Computed values

| crystal | space group | system | expt. | functional | remark | result |
|---|---|---|---|---|---|---|
| TiCo2Ag2Se6 | P-31m, no. 162 | - | - | MACE-MPA-0 (machine-learned potential) | - | volume per atom 20.5 A^3/atom |
| Mn3VSe6 | R-3, no. 148 | (0001) plane strained biaxially by +1.6% | - | r²SCAN | - | volume per atom 21.3 A^3/atom |
| VNiSi3 | P2/m | on the lattice of HfNiSi3 | - | HSE06 | - | magnetic moment 0.41 Bohr magnetons per atom |
| Zn2BaAs2 | P-3m1, no. 164 | - | - | HSE06 | - | calculated direct gap E_g,dir 0.814 eV; median optical excitation energy 3.824 eV |
| PdSiS2Se | C2/m, no. 12 | - | - | rev-vdW-DF2 | - | volume per atom 21.7 A^3/atom |
| Ag4PtSc5 | P4/mmm, no. 123 | - | - | PBEsol | doubtful | near-Fermi-level density of states (DOS, window half-width ≈ 0.2 eV) 0.860 states/eV per atom |
| CuCoRhTi | Pmmm, no. 47 | - | - | MACE-MPA-0 (machine-learned potential) | - | ΔH_f -0.38 eV/atom |
| Pb2Pd2LaCa | P-3m1, no. 164 | - | - | r²SCAN | - | volume per atom 24.3 A^3/atom |
| AuAgPd2W2 | Imma, no. 74 | - | - | EAM (force field) | - | volume per atom 16.6 A^3/atom |
| ordered HfS0.5Se1.5 | P3m1, no. 156 | - | HfS0.5Se1.5 (alloy, P-3m1): band gap 1.35 eV (300 K, optical absorption edge) | HSE06 | - | calculated direct gap E_g,dir 2.032 eV |
| Ni2MgO3 | C2/m, no. 12 | - | - | optPBE-vdW | doubtful | calculated energy band gap 0.99 eV |
| B2 CdO | - | at a pressure of 6 GPa | CdO (Fm-3m) at ambient pressure: volume 12.95 Å³/atom (diffraction) | M06-SX | - | volume per atom 11.7 A^3/atom |